DFT results

## YAlF6 (space group Imma)
PBE results
ρ: 2.43 g/cm^3
decomposition energy (negative if stable): 14 meV/atom
E<sub>coh</sub>: 5.63 eV per atom

## hexagonal PdSnTh (space group P6<sub>3</sub>mc, no. 186)
r2SCAN results
calculated bandgap: 0.21 eV

## orthorhombic BiF<sub>6</sub>Gd (space group Amm2, no. 38)
r2SCAN results
modulus of rigidity: 42 GPa
Young's modulus: 110 GPa

## Fe3ZnN (space group R-3m)
r2SCAN results
formation energy per atom: -0.06 eV per atom

## Hf3CO4 (space group R-3m)
r2SCAN results
average volume per atom: 11.3 Å³ per atom

## orthorhombic F<sub>4</sub>MnPd (space group Pmn2<sub>1</sub>, no. 31), element: Pd
PBEsol+U+V (U and V by linear response) results
largest atomic magnetic moment from PBEsol+U+V: 4.19 μB

## Cs2KAg3P2 (space group R-3m)
DD-RSH-CAM with spin-orbit coupling results
calculated E<sub>g</sub>^dir − E<sub>g</sub> (DD-RSH-CAM): 0.16 eV

## CsMnF4 (space group P4/mmm)
r²SCAN+U results
average volume per atom: 16.8 Å³ per atom
experiment: CsMnF4 (P4/nmm): volume 16.66 Å³/atom (diffraction)

## RhVO4 (space group P-1)
HSE06 results
calculated bandgap: 0.99 eV

## trigonal EuLa<sub>3</sub>O<sub>4</sub>Se<sub>2</sub> (space group P3m1, no. 156)
r2SCAN results
remark: the magnetic order is undecided
magnetization M: 0.60 μB per atom

## monoclinic CrO<sub>6</sub>Rh<sub>2</sub>V (space group Pc, no. 7)
r²SCAN+U results
average volume per atom: 10.2 Å³ per atom

## rhombohedral CCl<sub>2</sub>Zr<sub>2</sub> (space group R-3m, no. 166)
r²SCAN+rVV10 results
formation energy per atom: -1.79 eV per atom